When Ga₂Si₂O₇ (#227) (under 6 GPa) is calculated with DFT-PBE, the calculated band gap is 1.80 eV.
When AlSb (uniaxial [111] strain of -1%) is calculated with GW (G₀W₀@PBE), the calculated band gap is 1.61 eV. In experiments on unstrained AlSb (sphalerite, F-43m), the band gap is 1.6 eV (298 K).
When Hg₃Zn₃STe₅ (#156) is calculated with DFT (r2SCAN), the calculated band gap is 0.00 eV.
When InGa₂Al₃As₆ (#8) is calculated with B3LYP, the calculated band gap is 2.01 eV.
When SnCd₂SeTe₂ (#164) (at the lattice parameters of SnGe₂SeTe₂) is calculated with hybrid DFT (HSE06), the calculated band gap is 0.00 eV.
We ran PBE0 on cubic BaZrO₃ (#221) ((110) biaxial strain, ε = +1%) and found that its calculated band gap is 5.34 eV. As measured, unstrained BaZrO3 (Pm-3m) has a band gap of 4.93 eV (powder, diffuse reflectance).
We ran DFT (r2SCAN) on MgCdZn₆S₈ (#111) and found that its calculated band gap is 2.48 eV.
We ran HSE06@PBE on HfSiO₄ (#3) and found that its calculated band gap is 6.33 eV. When HfSiO4 (amorphous) is measured, the band gap is 6.0 eV.
When Na₃As (#225) (uniaxial [110] strain of -0.5%) is calculated with optB88-vdW, the calculated band gap is 0.23 eV.
When rock-salt BaO (Fm-3m) is calculated with HSEsol, the calculated band gap is 3.23 eV. Experiment gives it a band gap of 3.8 eV.
When Tl₂LiFeF₆ (#164) is calculated with PBE+U, the calculated band gap is 3.25 eV.
When LiAuPbAl (#216) is calculated with SCAN, the calculated band gap is 0.00 eV.